First-principles data

corundum-type In2O3 (space group R-3c, #167)
functional: r²SCAN
V/N: 12.8 Å³/atom
expt.: volume = 12.61 Å³/atom (diffraction)

Ga4PSb3 (space group Amm2, #38)
functional: PET-OMAD-S (machine-learned potential)
V/N: 26.2 Å³/atom

Cr3Si-type Nb3Sb
functional: MACE-MPA-0 (machine-learned potential)
V/N: 18.8 Å³/atom
expt.: volume = 18.24 Å³/atom (diffraction)

SnPb2Mg3Se6 (space group C2/m, #12)
functional: MACE-MPA-0 (machine-learned potential)
V/N: 25.2 Å³/atom